Zr3TiNb2N6 (space group Pm)
functional: PET-OMAD-S (machine-learned potential)
arithmetic mean of the Voigt and Reuss shear moduli: 128.3 GPa
VRH-averaged elastic modulus E: 329.7 GPa

wurtzite MgTe
functional: PET-MAD-S 1.6+D3(BJ) (machine-learned potential)
arithmetic mean of the Voigt and Reuss shear moduli: 12.38 GPa
VRH-averaged elastic modulus E: 33.32 GPa
C11: 53.34 GPa
C12: 28.84 GPa
C13: 24.63 GPa
C33: 60.25 GPa

Al
functional: PET-OMAD-S (machine-learned potential)
arithmetic mean of the Voigt and Reuss shear moduli: 37.24 GPa
VRH-averaged elastic modulus E: 96.97 GPa
C11: 122.0 GPa
C12: 61.32 GPa
C44: 42.70 GPa
Poisson's ratio (Voigt–Reuss–Hill average): 0.302
expt.: shear modulus 25 GPa, Young's modulus 72 GPa (fcc, 293 K), C11 107.3 GPa (fcc, single crystal), C12 60.4 GPa (at room temperature, on a single crystal), C44 28 GPa (fcc, single crystal, 300 K, literature measurements), Poisson's ratio 0.345 (293 K, isotropic aggregate)

tetragonal BaNbPO2 (space group P4/mmm)
functional: MACE-MPA-0 (machine-learned potential)
arithmetic mean of the Voigt and Reuss shear moduli: 49.70 GPa
VRH-averaged elastic modulus E: 129.9 GPa
C11: 181.2 GPa
C12: 137.3 GPa
C13: 33.65 GPa
C33: 242.6 GPa